According to r²SCAN, SrAuGe [P-6m2] (no spin) has an energy of formation of -0.7 eV/atom.
When NaClO4 (F-43m) is measured, the volume is 15.88 Å³/atom (diffraction). At the r²SCAN level, cubic NaClO4 shows a volume of 16 Å³/atom.
At the GGA-PBE level, 9R-BaRuO3 [R-3m] shows a computed band gap of 0.0 eV.
At the r²SCAN level, Y2CAs [I-42d] shows an energy of formation of -1.0 eV/atom.
Experimentally, NbAl3 (DO22, I4/mmm) has a density of 4.5 g/cm³ (approximate). At the GGA-PBE level, D022 NbAl3 [I4/mmm] shows a density of 4.51 g/cm³, an energy above competing phases of -69 meV/atom, a cohesive energy of 4.74 eV/atom and a states at Fermi level of 0.15 per eV per atom.
According to r²SCAN, TlBa2O3F [P4/nmm] has a computed least direct gap of 1.86 eV.
According to r2SCAN+U, NiFe3MoO8 [Cm] has a computed band gap of 0.9 eV.
At the r2SCAN+U level, CuMnMoO5 [C2/c] shows a volume of 13 Å³/atom.
At the r²SCAN level, LiYSe2 [R-3m] shows an energy to give off solid Se of 3.37 eV per atom and a mass that the first step gives off as Se of 15.6 %.
At the PBEsol, fully quasi-harmonic level, Li4B3N3Se2 [R32] shows a mean linear thermal expansion at 300 K in the full quasi-harmonic approximation by PBEsol of 62.3 10⁻⁶/K.
According to r²SCAN, Ni6CuAl [P4/mmm] has a computed band gap of 0.0 eV.
According to r²SCAN, Hf5Zr4C [P6_3/mmc] has an energy of formation of -0.2 eV/atom.
At the r2SCAN+rVV10 level, NiIrTaTe2 [Pnma] shows an energy of formation of -0.4 eV/atom.
Experimentally, CuBr (F-43m) has a band gap of 2.94 eV (cubic, 300 K, direct). According to r2SCAN+rVV10, gamma-CuBr [F-43m] has a computed least direct gap of 0.88 eV.
At the r²SCAN level, CsAgH2 [Fd-3m] shows a net moment of 0.0 μB/atom.
At the a test of r2SCAN's magnetic order (no splitting calculated) level, RbMnCl3 [Pm-3m] shows a mean altermagnetic splitting in HSE06 of 0.000 eV.
At the r²SCAN level, LaRu3Zn2 [P6/mmm] shows a largest atomic moment of 0.98 μB, a magnetisation of 0.00 T, a size of the spin polarisation at Fermi level of 0.0 % and a lead of parallel spins over the best other order of -5 meV per magnetic atom.
According to r2SCAN+U, MnCrF6 [P21/c] has a computed least direct gap of 1.64 eV.
At the GGA-PBE level, Nb7Ga [Im-3m] shows a density of 8.40 g/cm³, an energy above competing phases of 41 meV/atom, a cohesive energy of 6.52 eV/atom and a states at Fermi level of 1.13 per eV per atom.
According to RPBE against the same mixture, ThSnOS2 [P4/nmm] (compare: mixture) has an energy in RPBE above the mixture of its competing phases of 34 meV per atom.
According to PET-OMat, harmonic, on a structure that the potential relaxed and DFT didn't, Cu2MnO4 [Imma] has a lowest optical phonon at Γ (negative if imaginary) by a learned potential of 123 cm⁻¹, a highest phonon at Γ without the LO shift by a learned potential of 570 cm⁻¹, a lowest phonon among the waves that double the cell (negative if imaginary) by a learned potential of 56 cm⁻¹, a most imaginary phonon (negative, or 0 if there is none) by a learned potential of 0 cm⁻¹, a top of the phonon spectrum by a learned potential of 570 cm⁻¹ and a mean phonon frequency by a learned potential of 314 cm⁻¹.
In the lab, InVO4 (phase not stated) shows a density of 4.61 g/cm³ (crystalline phase). According to r²SCAN, InVO4 [I-4] has a density of 2.80 g/cm³, an energy above competing phases of 168 meV/atom and a cohesive energy of 5.19 eV/atom.
When Li3P (P63/mmc) is measured, the bulk modulus is 30 GPa (hexagonal Na3As-type, powder, 300 K, XRD pressure-volume data). According to r²SCAN, hexagonal Li3P has a bulk modulus of 41 GPa.
According to DFT (HSE06), AgCrSe2 [R3m] has a band gap of the HSE06 run from which G0W0 starts of 1.25 eV.